First-principles data

Experiment gives unstrained LiAlH4 (P21/c) a volume of 11.47 Å³/atom (diffraction). When LiAlH4 [I4_1/a] (+2% axial strain in the [001] direction) is calculated with PBEsol, the volume per atom is 8.5 Å3/atom.
When SrCd [Pm-3m] is calculated with PBEsol, the electronic DOS in a window of about ±0.2 eV centered on the Fermi energy is 0.686 states/eV per atom and the mean Fermi velocity ⟨vF⟩ is 5.816 10⁵ m/s.
When NbC [P-6m2] is calculated with PBE, the electronic DOS in a window of about ±0.2 eV centered on the Fermi energy is 0.834 states/eV per atom and the mean Fermi velocity ⟨vF⟩ is 3.594 10⁵ m/s.
We ran LDA on Fe3Ni3Se8 [C2/m] and found that its electronic DOS in a window of about ±0.4 eV centered on the Fermi energy is 0.840 states/eV per atom, its spin polarisation of the electronic states near the Fermi level is -12.42 % and its maximum local spin moment is 0.694 μB.